DFT results

DFT-PBE gives pyrochlore lutetium hafnate a formation enthalpy of -3.57 eV per atom.
HSE06@PBE predicts that rhombohedral beryllium palladium fluoride (BePdF6) (R-3) ((0001) biaxial strain, ε = -1.2%) has a theoretical direct gap Eg,dir of 3.669 eV.
optB88-vdW gives rock-salt NaF (Fm-3m) a Hill-averaged shear modulus GH of 34.05 GPa, a VRH Young's modulus of 83.03 GPa, a c11 of 112.0 GPa, a c12 of 17.96 GPa and a c44 of 27.38 GPa. Experimentally, it has a shear modulus of 31 GPa (cubic, polycrystal, 293 K), a Young's modulus of 79.01 GPa (single crystal), a C11 of 97 GPa (295 K), a C12 of 24.2 GPa (single crystal) and a C44 of 27.94 GPa (single crystal, 300 K).
DFT-PBEsol predicts that BaSrZr2O6 (Fm-3m) (+1.6% biaxial strain in the (111) plane, other dimensions held) has a mean nearest-neighbour distance of 2.275 Å, a shortest Ba nearest-neighbour distance of 2.959 Å and a d_max from Ba to its first coordination shell of 2.991 Å.
RPBE gives cubic BaZrO3 (Pm-3m) (+1% uniaxial strain along [111]) a theoretical VBM–CBM gap of 3.09 eV. When unstrained BaZrO3 (cubic perovskite, Pm-3m) is measured, the band gap is 5.3 eV.
PET-MAD-S 1.6 (machine-learned potential) predicts that Ba2LaTaO6 (C2/m) has a volume of 16.2 Å³/atom.
DFT (LDA) gives TaVSi4 (P6222) a formation enthalpy of -0.54 eV per atom.
DFT-PBE gives MgZnO2 (Pmn21) (+1.6% biaxial strain in the (001) plane, other dimensions held) a strain energy of 5.199 meV/atom and a mean in-plane stress σ∥ (positive = tensile) of 4.319 GPa.
DFT-PBE gives In4SbBi3 (P4mm) a density of 8.183 g/cm³ and a mean nearest-neighbour distance of 3.135 Å.
PET-OMat-S (machine-learned potential) gives monoclinic indium gallium aluminum nitride (In2Ga3AlN6) (Pm) a volume of 13.0 Å³/atom.
DFT (LDA) predicts that rhombohedral TaNbCSi (R3m) has a volume of 13.6 Å³/atom.
SCAN predicts that AlB2-type hafnium diboride (P6/mmm) (-0.8% uniaxial deformation along [0001]) has a volume of 9.7 Å³/atom. Experimentally, unstrained HfB2 (P6/mmm) has a volume of 9.90 Å³/atom (diffraction).
r²SCAN+SOC gives tetragonal HfO2 (hafnium oxide) (P42/nmc) a volume of 11.1 Å³/atom. Experimentally, HfO2 (P21/c) has a volume of 11.53 Å³/atom (diffraction).
PET-OMat-S (machine-learned potential) gives Ag (silver) a Hill-averaged shear modulus GH of 21.85 GPa, a VRH Young's modulus of 60.51 GPa, a c11 of 102.4 GPa, a c12 of 79.87 GPa and a c44 of 33.95 GPa. When it is measured, the shear modulus is 29 GPa (polycrystal, cast block, average over directions, torsion), the Young's modulus is 83 GPa (bulk reference value), the C11 is 129.8 GPa (fcc, single crystal, 100 K), the C12 is 89.7 GPa (fcc, single crystal, 298 K) and the C44 is 45.4 GPa (cubic, 298 K).
DFT-PBEsol gives monoclinic indium gallium oxide (InGaO3) (Cm) (+2% uniaxial deformation along [010]) an effective mass of electrons of 0.18 m_e.
SevenNet-l3i5 (machine-learned potential) predicts that KCuCl2 (P4/mmm) has a formation enthalpy of -0.91 eV per atom.